DFT results

CrFe5Ni in R3m; DFT (PBEsol); length of lattice vector a 2.438 Å; cell parameter along the c axis 42.22 Å; volumetric mass density 8.936 g/cm3; mean nearest-neighbour (NN) spacing 2.425 Å
ordered Mg0.5Cd0.25Zn0.25S in Cm, pressure: 3 GPa; DFT (r2SCAN); length of lattice vector a 6.829 Å; lattice parameter b 11.80 Å; cell parameter along the c axis 13.01 Å; volumetric mass density 3.423 g/cm3; mean nearest-neighbour (NN) spacing 2.368 Å; minimum first-shell distance around Mg 2.392 Å
c-Hf3N4, uniaxial strain ∥ [111]: -2.4%; hybrid DFT (HSE06); length of lattice vector a 6.678 Å; volumetric mass density 13.20 g/cm3; mean nearest-neighbour (NN) spacing 2.176 Å; minimum first-shell distance around Hf 2.172 Å; first-shell Hf bond distance (max.) 2.514 Å; mean lateral strain ε_lat 0.800 % [experimental value: unstrained Hf3N4 (I-43d): a = 6.701 Å (powder X-ray diffraction); unstrained Hf3N4 (cubic (c-Hf3N4), I-43d): density 13.06 g/cm³]
Rb4SiO4 in P-1; DFT (r2SCAN); length of lattice vector a 6.734 Å; lattice parameter b 6.842 Å; cell parameter along the c axis 9.290 Å; volumetric mass density 3.985 g/cm3; mean nearest-neighbour (NN) spacing 2.137 Å; minimum first-shell distance around Rb 2.700 Å
Fe5PdNi6 in Cmmm, uniaxial strain ∥ [100]: -1.5%; DFT (PBEsol); length of lattice vector a 3.479 Å; lattice parameter b 10.73 Å; cell parameter along the c axis 7.135 Å; volumetric mass density 9.201 g/cm3; mean nearest-neighbour (NN) spacing 2.463 Å; minimum first-shell distance around Ni 2.437 Å
NbWCo10 in P312, at 4.5 GPa; DFT (r2SCAN); length of lattice vector a 4.374 Å; cell parameter along the c axis 8.229 Å; volumetric mass density 10.55 g/cm3; mean nearest-neighbour (NN) spacing 2.481 Å; minimum first-shell distance around Co 2.449 Å; first-shell Co bond distance (max.) 2.591 Å
PtNiGe2 in Pm, ε_biax = -1.2% in the (100) plane; DFT (r2SCAN); length of lattice vector a 6.093 Å; lattice parameter b 3.538 Å; cell parameter along the c axis 10.96 Å; volumetric mass density 11.22 g/cm3; mean nearest-neighbour (NN) spacing 2.402 Å; minimum first-shell distance around Ge 2.358 Å
MgLa2CrO6 in R-3, ε_biax = +0.8% in the (0001) plane; DFT (r2SCAN); length of lattice vector a 5.574 Å; cell parameter along the c axis 13.22 Å; volumetric mass density 6.304 g/cm3; mean nearest-neighbour (NN) spacing 2.036 Å; minimum first-shell distance around O 1.922 Å; first-shell O bond distance (max.) 2.044 Å
LaPtAu2 in C2/c, at 4.5 GPa; DFT (r2SCAN); length of lattice vector a 5.274 Å; lattice parameter b 13.58 Å; cell parameter along the c axis 5.279 Å; volumetric mass density 14.47 g/cm3; mean nearest-neighbour (NN) spacing 2.790 Å; minimum first-shell distance around Pt 2.720 Å
ZrIrNiSn in R3m, uniaxial strain ∥ [11-20]: -2.4%; DFT (PBEsol); length of lattice vector a 4.594 Å; cell parameter along the c axis 11.03 Å; volumetric mass density 11.71 g/cm3; mean nearest-neighbour (NN) spacing 2.663 Å; first-shell Zr bond distance (max.) 3.285 Å; mean lateral strain ε_lat 1.341 %
ordered Zr0.5Ti0.5WC2 in C2/m, ε_biax = +1.6% in the (001) plane; DFT (r2SCAN); length of lattice vector a 10.59 Å; lattice parameter b 3.161 Å; cell parameter along the c axis 5.408 Å; volumetric mass density 10.33 g/cm3; mean nearest-neighbour (NN) spacing 2.169 Å; minimum first-shell distance around Ti 2.228 Å
Zn3STe2 in C222; hybrid DFT (HSE06); length of lattice vector a 4.243 Å; lattice parameter b 7.021 Å; cell parameter along the c axis 9.368 Å; volumetric mass density 5.753 g/cm3; mean nearest-neighbour (NN) spacing 2.556 Å; minimum first-shell distance around S 2.464 Å
Ga5N2PSb2 in R3m, pressure: 2.5 GPa; DFT (r2SCAN); length of lattice vector a 3.734 Å; cell parameter along the c axis 47.28 Å; volumetric mass density 5.681 g/cm3; mean nearest-neighbour (NN) spacing 2.183 Å; minimum first-shell distance around P 2.307 Å; first-shell P bond distance (max.) 2.310 Å
NbMo2SiC4 in P3m1, P3m1 site ordering, fraction of unlike pairs = 20%; DFT (r2SCAN); length of lattice vector a 3.232 Å; cell parameter along the c axis 11.09 Å; volumetric mass density 5.976 g/cm3; mean nearest-neighbour (NN) spacing 1.982 Å
chalcopyrite CdGeP2 in I-42d; DFT (r2SCAN); length of lattice vector a 5.761 Å; cell parameter along the c axis 10.83 Å; volumetric mass density 4.564 g/cm3; mean nearest-neighbour (NN) spacing 2.393 Å [experimental value: a = 5.742, c = 10.772 Å (chalcopyrite), density 4.62 g/cm³ (chalcopyrite, from lattice constants)]
NbCr2Se5S in Cm; rev-vdW-DF2; length of lattice vector a 13.19 Å; lattice parameter b 3.471 Å; cell parameter along the c axis 8.251 Å; volumetric mass density 5.736 g/cm3; mean nearest-neighbour (NN) spacing 2.444 Å; conventional-cell β 107.0 degrees